DFT (r2SCAN) gives cubic scandium platinum arsenide (ScPtAs) [F$\bar{4}$3m] (non-spin-polarized) an average volume per atom of 19.2 Å³/atom.

r2SCAN+rVV10 predicts that hexagonal cesium molybdenum sulfide (CsMo$_{3}$S$_{3}$) [P6$_{3}$/m] has an average volume per atom of 23.4 Å³/atom.

DFT (r2SCAN) gives cubic titanium ruthenium telluride (TiRuTe) [F$\bar{4}$3m] an average volume per atom of 18.9 Å³/atom.

DFT (r2SCAN) gives Cs2HfF6 [Fm-3m] an average volume per atom of 21.7 Å³/atom. In experiments on Cs2HfF6 (P-3m1), the volume is 19.65 Å³/atom (diffraction).

r2SCAN+D4 gives SiI2 [R-3] an average volume per atom of 42.5 Å³/atom.

hybrid DFT (HSE06) gives NaP [P212121] an average volume per atom of 21.4 Å³/atom. Experimentally, it has a volume of 21.60 Å³/atom (diffraction).

r2SCAN+rVV10 gives monoclinic rubidium sodium gold arsenide (Rb$_{2}$NaAu$_{3}$As$_{2}$) [P2$_{1}$/m] an average volume per atom of 26.7 Å³/atom.

r2SCAN+U predicts that CoAlF6 [Cmm2] has an average volume per atom of 12.7 Å³/atom.

DFT (PBE) predicts that BaOs2B2 [I4/mmm] has an average volume per atom of 18.6 Å³/atom.

hybrid DFT (HSE06) gives triclinic EuSeO$_{3}$ [P$\bar{1}$] an average volume per atom of 18.4 Å³/atom.

r2SCAN+U gives orthorhombic cobalt manganese fluoride (CoMn$_{2}$F$_{6}$) [Pnnm] an average volume per atom of 12.7 Å³/atom.

DFT (r2SCAN) gives orthorhombic La$_{5}$NiSn$_{2}$ intermetallic [Fmmm] an average volume per atom of 31.4 Å³/atom.

r2SCAN+rVV10 predicts that monoclinic HgTh$_{2}$N$_{2}$S$_{2}$ [C2/m] has an average volume per atom of 20.4 Å³/atom.

DFT (PBE) predicts that hexagonal TaIrGa intermetallic [P6$_{3}$/mmc] has an average volume per atom of 15.6 Å³/atom.

r2SCAN+rVV10 gives O1-CoO2 [P-3m1] (no spin) an average volume per atom of 9.1 Å³/atom. Experimentally, CoO2 (Cm) has a volume of 10.12 Å³/atom (diffraction).

r2SCAN+rVV10 predicts that orthorhombic KOH·5H$_{2}$O [Cmm2] has an average volume per atom of 7.3 Å³/atom.